Calculated properties

Compound & Symmetry & System & Functional & Remark & Result & observed \\
\hline
Si3CGe2 & P3m1 & at 2 GPa & DFT (PBEsol) & - & density of electronic states g(E) within roughly 0.2 eV on either side of the Fermi level 0.153 states/eV per atom & - \\
Nb2VN3 & P-3m1 & at 3 GPa & PW91 & - & density of electronic states g(E) within roughly 0.2 eV on either side of the Fermi level 0.600 states/eV per atom & - \\
Ir2PtPdSi4 & Pm & -1.6% biaxial strain in the (001) plane & DFT (PBEsol) & - & density of electronic states g(E) within roughly 0.2 eV on either side of the Fermi level 0.175 states/eV per atom; ΔE vs. the undeformed cell 8.714 meV atom⁻¹; half-trace of the in-plane stress tensor (compression negative) -6.040 GPa & - \\
Co3Ni4Fe & P2/m & - & optB88-vdW & - & density of electronic states g(E) within roughly 0.2 eV on either side of the Fermi level 1.134 states/eV per atom; spin polarization near EF -71.36 %; max. atomic spin moment ms 2.595 μB & - \\
InTe & Fm-3m & at 1.5 GPa & DFT (PBE) & - & density of electronic states g(E) within roughly 0.2 eV on either side of the Fermi level 0.481 states/eV per atom & - \\
NiAs-type titanium monotelluride & P6_3/mmc & - & r2SCAN meta-GGA & - & density of electronic states g(E) within roughly 0.2 eV on either side of the Fermi level 0.589 states/eV per atom & - \\
LuIn2Si & P4/mmm & - & PW91 & doubtful & density of electronic states g(E) within roughly 0.2 eV on either side of the Fermi level 0.399 states/eV per atom & - \\
Hf5AlSiC3 & R3m & ε_biax = +2% in the (0001) plane, all other strains zero & DFT (PBEsol) & - & density of electronic states g(E) within roughly 0.2 eV on either side of the Fermi level 0.312 states/eV per atom; half-trace of the in-plane stress tensor (compression negative) 7.755 GPa & - \\
Ca2Pd2Ge & Fdd2 & +1% isotropic strain within the (100) plane & DFT (PBEsol) & - & density of electronic states g(E) within roughly 0.2 eV on either side of the Fermi level 0.347 states/eV per atom; ΔE vs. the undeformed cell 1.079 meV atom⁻¹; half-trace of the in-plane stress tensor (compression negative) 0.869 GPa & - \\
TaRu & P4/mmm & uniaxial [100] strain of +3.6%, laterally clamped & MS2 & - & density of electronic states g(E) within roughly 0.2 eV on either side of the Fermi level 1.055 states/eV per atom; Fermi velocity averaged over the Fermi surface 4.500 10⁵ m/s & - \\
TiNbN2 & P4/mmm & using the HfNbN2 cell parameters & r2SCAN meta-GGA & - & density of electronic states g(E) within roughly 0.2 eV on either side of the Fermi level 0.513 states/eV per atom; Fermi velocity averaged over the Fermi surface 7.211 10⁵ m/s & - \\
bcc vanadium & - & at 20 GPa & DFT-LDA & - & density of electronic states g(E) within roughly 0.2 eV on either side of the Fermi level 1.603 states/eV per atom; Fermi velocity averaged over the Fermi surface 4.378 10⁵ m/s; ħω_p (directional average) 8.991 eV; direction-averaged ρλ 3.182 10⁻¹⁶ Ω m² & V (Im-3m) at ambient pressure: plasma energy 4.92 eV (from infrared Drude fit, optical) \\
PtCuAsS2 & Cmc21 & - & optB88-vdW & doubtful & density of electronic states g(E) within roughly 0.2 eV on either side of the Fermi level 0.089 states/eV per atom & - \\
Mo2ReS5Se & - & nanosheet, +2% uniaxial strain along the shortest lattice vector & DFT-LDA & - & density of electronic states g(E) within roughly 0.2 eV on either side of the Fermi level 0.456 states/eV per atom & - \\
PtPdRu2Si4 & Pm & using the PtPdNi2Si4 cell parameters & DFT (PBEsol) & - & density of electronic states g(E) within roughly 0.2 eV on either side of the Fermi level 0.604 states/eV per atom & - \\
C49 hafnium disilicide & Cmcm & - & DFT (PBE) & - & density of electronic states g(E) within roughly 0.2 eV on either side of the Fermi level 0.250 states/eV per atom; ħω_p (directional average) 3.885 eV; direction-averaged ρλ 21.60 10⁻¹⁶ Ω m² & plasma energy 1.5 eV (Drude parameters from optical data collated by Nava et al.) \\